compound	symmetry	system	lab value	theory	remark	bulk elastic modulus [GPa]
V2CO	P-6m2	-	-	SevenNet-0 (machine-learned potential)	-	174
cubic Pt	Fm3̄m	-	bulk modulus 278 GPa (compressibility)	PBE	-	250
tetragonal PtFe₂Ru	P4/mmm	-	-	PET-OMat-S (machine-learned potential)	-	154
trigonal Ni₄AgCo₅	P3m1	-	-	EAM (force field)	-	155
monoclinic LuScLa₂O₆	Pm	-	-	SevenNet-0 (machine-learned potential)	-	133
rutile-type MgH₂	-	-	bulk modulus 43 GPa (give or take 2, at room temperature)	PBE+D4	-	47
orthorhombic ordered Cs₀.₅Na₀.₅Cl	Cmcm	-	-	PET-OMat-S (machine-learned potential)	-	15
Li7TaS6	R3	-	-	MACE-MPA-0 (machine-learned potential)	-	40
quartz (SiO₂)	P3₂21	-	bulk modulus 37.1 GPa (alpha-quartz, single crystal, ultrasonic)	PBEsol	-	33
w-AlN	-	-	bulk modulus 210 GPa (wurtzite, 300 K, adiabatic, derived from single-crystal stiffnesses)	PET-OMAD-S (machine-learned potential)	-	193
CoNi2RhAl4	Pmmm	-	-	SevenNet-l3i5 (machine-learned potential)	-	171
rhombohedral SbScAl₂O₆	R3	-	-	SevenNet-0 (machine-learned potential)	-	141
rhombohedral ordered In₀.₅Ga₀.₅Se	R3m	-	-	LDA	-	34
rock-salt CdS	Fm3̄m	-	CdS (hexagonal, P63mc): bulk modulus 59 GPa (polycrystal, 293 K)	PBE	-	73
YSc2InN4	P4mm	-	-	PBE	-	167
NaCl-type SnS	-	-	SnS (Pnma): bulk modulus 38.68 GPa (polycrystal, 97% dense, ultrasonic speeds)	SCAN	-	59
trigonal WHfB	P3m1	in the unit cell of HfWC	-	PBEsol	-	243
Sc2YN3	Immm	-	-	MACE-MPA-0 (machine-learned potential)	-	188
monoclinic Ga₂In₂Se₃Te	Cm	-	-	PBE+D3(BJ)	-	28
orthorhombic CoMnSc	Imma	-	-	PBEsol	not the ground state	168
orthorhombic AlSc₂N₃	Immm	-	-	r2SCAN	-	225
tetragonal ordered GaP₀.₈As₀.₂	I4̄	-	-	PET-OMat-S+D3(BJ) (machine-learned potential)	-	78
cubic Al₇Ni₃	Im3̄m	-	-	EAM (force field)	-	93
cubic MnPtSi	F4̄3m	-	-	PBE	-	139